Calculated properties

orthorhombic magnesium aluminium oxide (MgAl2O4) (Imma), (010) biaxial strain, ε = +2.4%; PBE; longest distance from O to its first shell of neighbours 2.111 Å; strain normal to the (010) plane -1.175 %
LiCo6P4 (P-6m2), +4.5% biaxial strain in the (10-10) plane; PBE; lattice constant c 3.480 Å; density 6.166 g/cm³; mean distance to the nearest neighbour 2.259 Å; shortest distance from P to its first shell of neighbours 2.155 Å; longest distance from P to its first shell of neighbours 2.400 Å; strain normal to the (10-10) plane -2.982 %
rhombohedral SbAlP2 (R3m); PBE (remark: doubtful); density of states within about 0.2 eV of the Fermi level 0.095 states/eV per atom
YNbO4 (P21); TPSS; volume 12.2 Å³/atom; vs observed: YNbO4 (C2/c): volume 12.22 Å³/atom (diffraction)
trigonal Sn3TiS7Se (P3m1); PBE+D3(BJ); formation energy -0.69 eV/atom
rhombohedral ordered Ta0.5Nb0.5Co2 (R-3m), -2% strain applied along the [1-100] axis; PET-OMat-S (machine-learned potential); volume 12.5 Å³/atom
tetragonal ordered PbZr0.5Ti0.5O3 (P4mm); PBEsol; static dielectric constant 133.9; vs observed: PbZr0.5Ti0.5O3 (tetragonal perovskite, mainly c-axis oriented, slight rhombohedral content, P4mm): static permittivity 250 (film, along c, 300 K, LCR meter)
PtNi3Cu2Al4 (P3m1); PET-OMat-S (machine-learned potential); bulk modulus 138 GPa
tetragonal tungsten(VI) sulfide (WS3) (P4/nmm); r²SCAN (remark: doubtful: it includes the strain energy of another functional's geometry); energy relative to the P6/mmm structure -53.55 meV/atom
monoclinic SnCuAg2 (Pm), +3.6% strain applied along the [010] axis; PBE; lattice constant a 5.097 Å; lattice constant b 4.838 Å; lattice constant c 5.862 Å; density 9.145 g/cm³; mean distance to the nearest neighbour 2.837 Å; shortest distance from Ag to its first shell of neighbours 2.805 Å
K8SeS3 (Pm-3m); PBE+D3(BJ); formation energy -1.16 eV/atom
orthorhombic Cd7S3Se2Te2 (Imm2); Stillinger-Weber (force field); volume 28.0 Å³/atom
orthorhombic ordered Sn0.25Si0.75O2 (Imm2); PBE+D3; hole mass (harmonic mean over directions) 1.426 m_e
monoclinic ordered PbSnSe0.5S0.5Te (Pm), (001) biaxial strain, ε = -0.5%; PBE; longest distance from Pb to its first shell of neighbours 3.423 Å; strain normal to the (001) plane 0.569 %
trigonal Ti3WSe5TeS2 (P3m1); vdW-DF; density of states within about 0.4 eV of the Fermi level 0.366 states/eV per atom
tetragonal RuTiSr2O6 (P4/mmm), pressurized to 1.5 GPa; TPSS; density of states within about 0.2 eV of the Fermi level 0.309 states/eV per atom; spin polarisation near the Fermi level 21.54 %; largest spin moment on one atom 0.790 μB